With r²SCAN, we obtain for strontium gallium silicide (SrGaSi<sub>2</sub>) [P4/mmm] (under 0.5 GPa pressure) a calculated E<sub>gap</sub> of 0.00 eV. With GW (G0W0@PBEsol), we obtain for zinc selenide (ZnSe) (-3% biaxial strain parallel to (001)) a calculated E<sub>gap</sub> of 2.07 eV. As measured, unstrained ZnSe (F-43m) has a band gap of 2.8 eV (bulk). Calculations on a sheet of Bi4S3Te3 (+2% uniaxial strain in its plane, at right angles to a shortest lattice vector) with GGA-PBEsol yield a calculated E<sub>gap</sub> of 0.88 eV. Calculations on BaTiO2S [P4/mmm] with GGA-PBEsol yield a calculated E<sub>gap</sub> of 0.50 eV. With HSE06@PBE, we obtain for a sheet of Sn2GeSe6 (+1.5% biaxial strain in its plane) a calculated E<sub>gap</sub> of 1.12 eV. Calculations on AuSbPCl [P3m1] (keeping the AuSbAsCl lattice) with PBE+D3(BJ) yield a calculated E<sub>gap</sub> of 0.00 eV. Calculations on an isolated sheet of ordered Ti<sub>0.5</sub>Zr<sub>0.5</sub>Se<sub>2</sub> (keeping the HfZrSe<sub>4</sub> lattice) with HSE06 (remark: doubtful: the step to a band edge, which was taken from another method's bands, may not hold here) yield a calculated E<sub>gap</sub> of 0.77 eV. With GGA-PBE, we obtain for intermetallic Co<sub>3</sub>Cu<sub>4</sub>Pt [P3m1] a calculated E<sub>gap</sub> of 0.00 eV. Calculations on intermetallic Au<sub>2</sub>AgIn [Pmm2] with WC yield a calculated E<sub>gap</sub> of 0.00 eV. Calculations on spinel CdIn<sub>2</sub>O<sub>4</sub> with LDA yield a calculated E<sub>gap</sub> of 0.75 eV. Calculations on scandium copper indium oxide (ScCu<sub>2</sub>InO<sub>4</sub>) [P-3m1] with GW (G0W0@PBE) yield a calculated E<sub>gap</sub> of 1.78 eV. Calculations on ordered Cd<sub>0.5</sub>Zn<sub>0.5</sub>ClBr [Cm] (+3% (100) biaxial strain, out-of-plane dimension fixed) with LDA yield a calculated E<sub>gap</sub> of 2.88 eV. With PBE0, we obtain for ordered Sn<sub>0.875</sub>Si<sub>0.125</sub> [P3m1] (+0.75% biaxial strain parallel to (0001)) (remark: doubtful) a calculated E<sub>gap</sub> of 0.22 eV. Calculations on ordered Hf<sub>0.6</sub>Zr<sub>0.4</sub>Se<sub>2</sub> [P-3m1] with HSE06@PBE yield a calculated E<sub>gap</sub> of 0.96 eV. Calculations on L10 MnPd [P4/mmm] (+3% shear strain between [100] and [001]) with GGA-PBE yield a calculated E<sub>gap</sub> of 0.00 eV. With r²SCAN, we obtain for ordered Hf<sub>0.5</sub>Zr<sub>0.5</sub>O<sub>2</sub> [Pc] (-1.6% biaxial strain parallel to (001)) a calculated E<sub>gap</sub> of 4.57 eV. Calculations on Hf2ZrNbO8 [P-4m2] with WC yield a calculated E<sub>gap</sub> of 0.00 eV. Calculations on ZrAl3-type MnPd<sub>3</sub> (non-spin-polarized) with r²SCAN yield a calculated E<sub>gap</sub> of 0.00 eV. Calculations on Hf<sub>4</sub>CN<sub>3</sub> [Pm-3m] (+0.5% biaxial strain parallel to (001)) with r2SCAN+rVV10 yield a calculated E<sub>gap</sub> of 0.00 eV. With HSE06@PBE, we obtain for zirconium tin sulfide (ZrSn<sub>3</sub>S<sub>8</sub>) [R-3m] a calculated E<sub>gap</sub> of 1.51 eV. With GGA-PBE, we obtain for rhombohedral Fe2BiAlO6 [R3] (at 3 GPa) (remark: doubtful) a calculated E<sub>gap</sub> of 0.62 eV. With WC, we obtain for YPtAl [P-62m] (on the lattice of YPtIn) a calculated E<sub>gap</sub> of 0.00 eV. Calculations on beryllium oxide (BeO) [F-43m] with GW (G0W0@PBE) yield a calculated E<sub>gap</sub> of 9.34 eV. Experiment gives BeO (wurtzite, P63mc) a band gap of 10.6 eV. Calculations on ordered Cd<sub>0.8</sub>Hg<sub>0.2</sub>Se<sub>0.4</sub>Te<sub>0.6</sub> [Imm2] with HSE06+D3(BJ) yield a calculated E<sub>gap</sub> of 1.00 eV. Calculations on YAlO3 [I4/mcm] with HSE06@PBE yield a calculated E<sub>gap</sub> of 5.54 eV. Calculations on aluminum phosphide (AlP) [R-3m] (keeping the GaP lattice) with GGA-PBE yield a calculated E<sub>gap</sub> of 0.62 eV. In experiments on unstrained AlP (F-43m), the band gap is 2.45 eV (300 K). Calculations on hafnium tin oxide (HfSn<sub>3</sub>O<sub>6</sub>) [P4/mmm] (under 2 GPa pressure) with LDA yield a calculated E<sub>gap</sub> of 1.78 eV. With LDA, we obtain for intermetallic CoMo [Pm-3m] a calculated E<sub>gap</sub> of 0.00 eV. With rVV10, we obtain for Al<sub>2</sub>B<sub>4</sub>N<sub>5</sub>P [Cm] (under 0.5 GPa pressure) a calculated E<sub>gap</sub> of 0.00 eV. With LDA, we obtain for ordered SnS<sub>0.6</sub>Te<sub>0.4</sub> [I4/mmm] (keeping the Pb<sub>5</sub>S<sub>3</sub>Te<sub>2</sub> lattice) a calculated E<sub>gap</sub> of 0.00 eV. Calculations on Bi<sub>3</sub>SbSeTe<sub>5</sub> [Cm] (-1% biaxial strain parallel to (100)) with HSE06@PBE yield a calculated E<sub>gap</sub> of 0.45 eV. With PBE0@PBE, we obtain for NaBiHf2O6 [P4/mmm] (at 20 GPa) a calculated E<sub>gap</sub> of 4.55 eV.